Simulation summary

1. MnFe3Ni4 in P2/m, no. 10, ε_biax = +0.75% in the (001) plane: DFT (PBEsol) unit-cell edge length a 4.349 Å, b lattice parameter 2.480 Å, lattice constant c 8.186 Å, density ρ 8.719 g cm⁻³, mean nearest-neighbour distance 2.466 Å, shortest Mn–neighbor distance in the first coordination shell 2.480 Å
2. RuIr in P4/mmm, no. 123: DFT (PBE) unit-cell edge length a 2.712 Å, lattice constant c 3.844 Å, density ρ 17.22 g cm⁻³, mean nearest-neighbour distance 2.712 Å
3. Na2IrO3 in C2/m, -2.4% uniaxial strain along [010]: DFT (PBEsol) unit-cell edge length a 5.509 Å, b lattice parameter 9.210 Å, lattice constant c 5.576 Å, density ρ 7.109 g cm⁻³, mean nearest-neighbour distance 2.107 Å, shortest Ir–neighbor distance in the first coordination shell 2.022 Å; vs lab value: Na2IrO3 (monoclinic honeycomb, C2/m): a = 5.427, b = 9.395, c = 5.614 Å (single crystal, x-ray diffraction, on the paper's own axes)
4. CrVSe2Te2 in P-6m2, no. 187, ε_biax = +1.5% in the (0001) plane: rev-vdW-DF2 unit-cell edge length a 3.412 Å, lattice constant c 13.13 Å, density ρ 6.475 g cm⁻³, mean nearest-neighbour distance 2.584 Å, shortest Se–neighbor distance in the first coordination shell 2.495 Å, largest Se–ligand distance in the first coordination shell 2.495 Å
5. Ni8Pb2Sb in P4/mmm, no. 123: DFT (PBE) unit-cell edge length a 3.815 Å, lattice constant c 10.84 Å
6. Sn3CGe2 in I-4m2, no. 119, uniaxial strain ∥ [110]: +3%: DFT (PBEsol) unit-cell edge length a 4.090 Å, lattice constant c 17.24 Å, density ρ 5.915 g cm⁻³, mean nearest-neighbour distance 2.460 Å, shortest Ge–neighbor distance in the first coordination shell 2.592 Å, largest Ge–ligand distance in the first coordination shell 2.600 Å
7. NdZnSbO in P4/nmm, -1.5% biaxial strain in the (001) plane: DFT-LDA unit-cell edge length a 3.991 Å, lattice constant c 9.488 Å, density ρ 7.635 g cm⁻³, mean nearest-neighbour distance 2.476 Å, shortest O–neighbor distance in the first coordination shell 2.285 Å, largest O–ligand distance in the first coordination shell 2.285 Å; vs lab value: unstrained NdZnSbO (ZrCuSiAs type, tetragonal, P4/nmm): a = 4.159, c = 9.454 Å (300 K, X-ray diffraction)
8. niobium pentoxide (Nb2O5) in I4/mmm, no. 139: r2SCAN meta-GGA unit-cell edge length a 5.240 Å, lattice constant c 9.599 Å, density ρ 3.350 g cm⁻³, mean nearest-neighbour distance 1.907 Å, minimum pair distance r_min around Nb sites 1.887 Å; vs lab value: Nb2O5 (phase not stated): density 4.55 g/cm³
9. InNaO in P4/mmm, no. 123, ε_biax = +1.5% in the (001) plane: DFT (PBE) unit-cell edge length a 3.468 Å, lattice constant c 4.499 Å, density ρ 4.720 g cm⁻³, mean nearest-neighbour distance 2.317 Å, shortest O–neighbor distance in the first coordination shell 2.250 Å, largest O–ligand distance in the first coordination shell 2.452 Å
10. Ni3Sb in P63/mmc, +1% biaxial strain in the (0001) plane: DFT (PBEsol) unit-cell edge length a 5.274 Å, lattice constant c 4.171 Å, density ρ 9.844 g cm⁻³, mean nearest-neighbour distance 2.570 Å, shortest Ni–neighbor distance in the first coordination shell 2.557 Å, largest Ni–ligand distance in the first coordination shell 2.712 Å
11. Au2ZnSnSe4 in I-42m, no. 121: r2SCAN meta-GGA unit-cell edge length a 5.835 Å, lattice constant c 12.23 Å, density ρ 7.129 g cm⁻³, mean nearest-neighbour distance 2.528 Å
12. Cs2PdI2F4 in C2/m, no. 12, uniaxial strain ∥ [010]: -0.5%: DFT (PBE) (remark: doubtful: the cell may not be fully relaxed) unit-cell edge length a 10.88 Å, lattice constant c 8.844 Å, density ρ 4.051 g cm⁻³, mean nearest-neighbour distance 2.412 Å, shortest Pd–neighbor distance in the first coordination shell 1.983 Å, largest Pd–ligand distance in the first coordination shell 1.983 Å
13. AlMo3 in R-3m, no. 166: DFT (PBEsol) unit-cell edge length a 8.797 Å, lattice constant c 2.704 Å, density ρ 8.654 g cm⁻³, mean nearest-neighbour distance 2.695 Å; vs lab value: AlMo3 (Pm-3n): density 8.619 g/cm³ (X-ray)
14. LaB12Pb in P4/mmm, no. 123, ε_biax = +1% in the (001) plane: DFT (PBEsol) unit-cell edge length a 4.202 Å, lattice constant c 8.328 Å, density ρ 5.374 g cm⁻³, mean nearest-neighbour distance 1.884 Å, shortest La–neighbor distance in the first coordination shell 3.065 Å, largest La–ligand distance in the first coordination shell 3.085 Å
15. Li2AuBi in F-43m, no. 216: r2SCAN meta-GGA unit-cell edge length a 6.742 Å, density ρ 9.100 g cm⁻³, mean nearest-neighbour distance 2.919 Å; vs lab value: a = 6.65 Å (diffraction)
16. ordered CoGe0.5Si0.5 in P21, no. 4, uniaxial strain ∥ [001]: +2.4%: DFT (PBEsol) unit-cell edge length a 4.448 Å, b lattice parameter 4.445 Å, lattice constant c 9.173 Å, density ρ 8.005 g cm⁻³, mean nearest-neighbour distance 2.318 Å, shortest Si–neighbor distance in the first coordination shell 2.302 Å
17. La2RuAlO6 in P4/mmm, no. 123, under an applied pressure of 16 GPa: DFT (PBEsol) unit-cell edge length a 3.771 Å, lattice constant c 7.520 Å, density ρ 7.791 g cm⁻³, mean nearest-neighbour distance 2.012 Å, shortest Ru–neighbor distance in the first coordination shell 1.886 Å, largest Ru–ligand distance in the first coordination shell 1.962 Å
18. Sr2LaRuO6 in R-3, no. 148: r2SCAN meta-GGA unit-cell edge length a 6.030 Å, lattice constant c 14.10 Å, density ρ 5.736 g cm⁻³, mean nearest-neighbour distance 2.117 Å
19. TiPt3S6Se2 in P3m1, no. 156, ε_biax = +2.4% in the (0001) plane: PBE+D3(BJ) unit-cell edge length a 3.666 Å, lattice constant c 19.38 Å, density ρ 7.240 g cm⁻³, mean nearest-neighbour distance 2.447 Å, shortest Se–neighbor distance in the first coordination shell 2.486 Å, largest Se–ligand distance in the first coordination shell 2.492 Å
20. ordered W0.5Mo0.5Si2 in Cmmm, no. 65: DFT-LDA unit-cell edge length a 4.497 Å, b lattice parameter 7.775 Å, lattice constant c 4.497 Å, density ρ 8.283 g cm⁻³, mean nearest-neighbour distance 2.574 Å, shortest W–neighbor distance in the first coordination shell 2.589 Å
21. La4Fe3O10 in I4/mmm, no. 139: PBE+U unit-cell edge length a 3.980 Å, lattice constant c 28.15 Å
22. ordered Sc0.6Al0.4N in R-3m, no. 166, ε_biax = -3% in the (0001) plane: DFT (PBE) unit-cell edge length a 2.987 Å, lattice constant c 38.06 Å, density ρ 4.384 g cm⁻³, mean nearest-neighbour distance 2.127 Å, shortest Al–neighbor distance in the first coordination shell 2.064 Å, largest Al–ligand distance in the first coordination shell 2.086 Å
23. HfSnSe4 in P4/mmm, no. 123, under an applied pressure of 4 GPa: r2SCAN meta-GGA unit-cell edge length a 4.602 Å, lattice constant c 6.621 Å, density ρ 7.261 g cm⁻³, mean nearest-neighbour distance 2.788 Å, shortest Sn–neighbor distance in the first coordination shell 2.909 Å, largest Sn–ligand distance in the first coordination shell 2.909 Å
24. NbZrO4 in P-4m2: DFT (PBE) unit-cell edge length a 3.594 Å, lattice constant c 5.177 Å, density ρ 6.162 g cm⁻³, mean nearest-neighbour distance 2.059 Å, shortest O–neighbor distance in the first coordination shell 2.044 Å, largest O–ligand distance in the first coordination shell 2.073 Å
25. FeNiB2 in Pmc21, no. 26, ε_biax = +2.25% in the (001) plane: DFT (PBEsol) unit-cell edge length a 3.107 Å, b lattice parameter 3.990 Å, lattice constant c 5.067 Å, density ρ 7.200 g cm⁻³, mean nearest-neighbour distance 1.976 Å, shortest Ni–neighbor distance in the first coordination shell 2.094 Å
26. Hg2ZnTe3 in C2, +1% uniaxial strain along [001]: DFT (PBEsol) unit-cell edge length a 7.427 Å, b lattice parameter 4.553 Å, lattice constant c 10.15 Å, density ρ 8.227 g cm⁻³, mean nearest-neighbour distance 2.688 Å, shortest Hg–neighbor distance in the first coordination shell 2.731 Å
27. KZn2BO3Cl2 in R32, -1.6% biaxial strain in the (0001) plane: DFT (PBEsol) unit-cell edge length a 4.875 Å, lattice constant c 26.40 Å, density ρ 2.746 g cm⁻³, mean nearest-neighbour distance 1.884 Å, shortest O–neighbor distance in the first coordination shell 1.372 Å, largest O–ligand distance in the first coordination shell 1.372 Å; vs lab value: unstrained KZn2BO3Cl2 (R32): a = 4.962, c = 26.386 Å (293 K, X-ray diffraction)
28. 8H-zinc sulfide in P63mc, no. 186, ε_biax = -3% in the (0001) plane: DFT (PBE) unit-cell edge length a 3.730 Å, lattice constant c 25.62 Å, density ρ 4.193 g cm⁻³, mean nearest-neighbour distance 2.319 Å, shortest Zn–neighbor distance in the first coordination shell 2.318 Å, largest Zn–ligand distance in the first coordination shell 2.345 Å; vs lab value: unstrained ZnS (8H, P63mc): a = 3.82, c = 24.96 Å; unstrained ZnS (wurtzite, P63mc): density 4.102 g/cm³
29. CsMnOF3 in Pbam: PBE+U unit-cell edge length a 7.809 Å, b lattice parameter 13.02 Å, lattice constant c 4.154 Å
30. 3C-silicon carbide, ε_biax = +3% in the (111) plane: DFT (PBE) unit-cell edge length a 4.458 Å, density ρ 3.009 g cm⁻³, mean nearest-neighbour distance 1.899 Å, shortest C–neighbor distance in the first coordination shell 1.899 Å, largest C–ligand distance in the first coordination shell 1.941 Å, ε_zz (z normal to the (111) plane) -0.555 %; vs lab value: unstrained SiC (3C cubic zincblende, F-43m): a = 4.359 Å (powder diffraction reference card); unstrained SiC (β, F-43m): density 3.2 g/cm³ (powder)
31. NaLiTa2S6 in R32, at 5 GPa: DFT (PBEsol) unit-cell edge length a 6.417 Å, lattice constant c 15.74 Å, density ρ 5.183 g cm⁻³, mean nearest-neighbour distance 2.387 Å, shortest Ta–neighbor distance in the first coordination shell 2.364 Å, largest Ta–ligand distance in the first coordination shell 2.410 Å
32. MnFePt6 in P4/mmm, +1% uniaxial strain along [110]: r2SCAN meta-GGA unit-cell edge length a 3.914 Å, lattice constant c 7.788 Å, density ρ 17.84 g cm⁻³, mean nearest-neighbour distance 2.742 Å, shortest Pt–neighbor distance in the first coordination shell 2.739 Å, largest Pt–ligand distance in the first coordination shell 2.782 Å